Benchmark for BaMnSnSe4 (Fdd2)

### Volume
| source | value | notes |
|---|---|---|
| r2SCAN+rVV10 | 30.44 Å³/atom | calculated |
| measured | 30.43 Å³/atom | 298 K, diffraction |

### Density
| source | value | notes |
|---|---|---|
| r2SCAN+rVV10 | 4.88 g/cm³ | calculated |
| measured | 4.887 g/cm³ | orthorhombic, calculated from X-ray cell |